Sc₃Co₂In₄ (P6̄), cobalt-site iron (6-fold site), 1-in-6 replacement | PBEsol | substitution energy 0.58 eV
AgInBi (Immm), (001) surface, 17.6 Å film | LDA | work function 4.62 eV
BaBiSbB₂O₇ (R3) | PBEsol+D3(BJ) | mean electron effective mass 0.57 electron masses
copper metasilicate (Pmma), copper-site germanium, 1-in-6 replacement | HSE06+D3(BJ) (remark: not the ground state; doubtful) | calculated widest gap near the Fermi level 3.225 eV [measured: undoped CuSiO3 (dehydrated dioptase, R-3): band gap 3.52 eV (powder, 300 K, UV-VIS reflectance)]